First-principles data

Mn3Ni (Pm-3m, cubic) was studied in PET-OMAD-S (machine-learned potential), where its longitudinal speed of sound in a polycrystal equals 7.419 km/s, its transverse speed of sound in a polycrystal equals 4.237 km/s and its elastic Debye temperature equals 646.4 K.
Within r2SCAN, Ta3Cr (Pm-3n, cubic) (with the lattice vectors of Mo3Cr) (remark: doubtful: two programs disagree under PBEsol) is found to have a largest spin moment on one atom of 1.915 μB.
MgZnMo2N4 (P-3m1, trigonal) was studied in optB88-vdW, where its computed band gap equals 0.7 eV.
Within r2SCAN+D3(BJ), Sn3Pt2S8Se2 (P3m1, trigonal) is found to have a formation energy of -0.5 eV/atom.
Ti3Pd3GeSi2 (P-62m) was studied in MS2 (remark: doubtful: it includes the strain energy of another functional's geometry), where its formation energy equals -0.8 eV/atom.
Within PET-OMAD-S (machine-learned potential), rock-salt SnSe (Fm-3m, cubic) is found to have a volume of 26 Å³/atom. As measured, it has a volume of 27.27 Å³/atom (diffraction).
ZrTi5O2 (Imm2, orthorhombic) was studied in HSE06 (remark: doubtful: the cells may differ in a second way, such as a distortion that only some of them made, so their differences needn't come from the stated change), where its volume equals 14 Å³/atom.
Within HSE06+BSE, Lu2TaNbO8 (P2) (remark: doubtful) is found to have a binding energy of the lowest direct exciton of 1.022 eV and a refractive index at 589 nm with excitons of 2.233.